We ran HSE06@PBE on O(F) in MgF2 (magnesium difluoride) in P3121, #152 (16.7% O) (remark: doubtful) and found that its calculated width of the largest electronic gap close to EF is 3.801 eV. Measurements on undoped MgF2 (P42/mnm) find a band gap of 12.4 eV (reflectance).
We ran PBEsol on N(C) (site 8 of 8) in ordered Sn0.125Si0.875C in Cm, #8 (12.5% N) and found that its calculated width of the largest electronic gap close to EF is 0.813 eV and its calculated occupied-unoccupied gap is 0.000 eV.
We ran optB86b-vdW on Si (elemental silicon) and found that its calculated width of the largest electronic gap close to EF is 0.636 eV and its calculated occupied-unoccupied gap is 0.636 eV. In the lab, it shows a band gap of 1.12 eV (diamond cubic, 300 K, absorptance spectroscopy with Tauc analysis).
When Si(Al) in KAlGeO4 in P31c, #159 (16.7% Si) is calculated with PBE, the calculated width of the largest electronic gap close to EF is 3.739 eV and the calculated occupied-unoccupied gap is 0.000 eV.
When MoSSe in P-6m2, #187 is calculated with HSE06, the calculated width of the largest electronic gap close to EF is 1.176 eV and the calculated occupied-unoccupied gap is 1.176 eV. Measurements on MoSSe (P3m1) find a band gap of 1.96 eV (film, 1 layer, 13 K, scanning tunnelling spectroscopy).
When N(O) in Bi2O2Se (bismuth oxyselenide) in I4/mmm, #139 (1 in 10) is calculated with PBEsol+D3, the calculated width of the largest electronic gap close to EF is 0.626 eV and the calculated occupied-unoccupied gap is 0.000 eV.
We ran r2SCAN on V(Si) (q = 0) in Hf3Si3N8 in R3, #146 (28-atom cell) and found that its calculated width of the largest electronic gap close to EF is 2.612 eV and its calculated occupied-unoccupied gap is 0.000 eV.
We ran PBE on Ga(Si) (site 1 of 2) in HfTiSi2C4 in P3m1, #156 (1 in 8) and found that its calculated width of the largest electronic gap close to EF is 0.950 eV and its calculated occupied-unoccupied gap is 0.000 eV.